DFT results

Crystal	Space group	System	Method	Remark	Average volume per atom [Å³/atom]	experiment
SnCdS₂	R3̄m	-	SevenNet-l3i5 (machine-learned potential)	-	23	-
MgZn₃O₄	P3m1	-1% biaxial strain in the (0001) plane	PET-OMat-S (machine-learned potential)	-	12	-
carbon dioxide	Fd3̄m	-	WC	-	10	CO2 (Pa-3): volume 14.82 Å³/atom (150 K, diffraction)
TaRe₂Mo₂P₅	Amm2	at 2.5 GPa	DFT-PBE	-	15	-
Fe5Si3	P63/mcm	-1.2% biaxial strain in the (0001) plane	DFT-PBEsol	-	11	unstrained Fe5Si3 (P63/mcm): volume 11.58 Å³/atom (diffraction)
B2 YRh	Pm-3m	at 8 GPa	SevenNet-l3i5 (machine-learned potential)	-	19	YRh (Pm-3m) at ambient pressure: volume 19.77 Å³/atom (diffraction)
AlB3As4	C2/m	-	GFN1-xTB (tight binding)	-	14	-
Ba₂TiSnO₆	Fm3̄m	-	DFT-r2SCAN	-	13	-
HfNb₇N₈	P2/m	-	DFT-PBEsol	-	11	-
Al₄N₂PAs	I4̄2m	-	DFT-r2SCAN	-	15	-
indium bismuthide	P4/mmm	-	DFT (LDA)	-	28	InBi (P4/nmm): volume 29.88 Å³/atom (diffraction)
B1 hafnium carbide	-	+3% biaxial strain in the (110) plane	DFT-PBE	-	13	-
SRO	Imma	-	DFT-r2SCAN	-	12	SrRuO3 (Pnma): volume 12.08 Å³/atom (diffraction)
cadmium telluride	-	-0.5% biaxial strain in the (110) plane	PET-OMAD-S (machine-learned potential)	-	34	unstrained CdTe (F-43m): volume 34.01 Å³/atom (diffraction)
copper nickel tin sulfide	I4̄2m	-	DFT-PBE	-	19	-
KCo2Zn9	P6/mmm	at 3 GPa	DFT-PBEsol	doubtful: the cell's symmetry or starting geometry may have kept it from a lower structure	16	-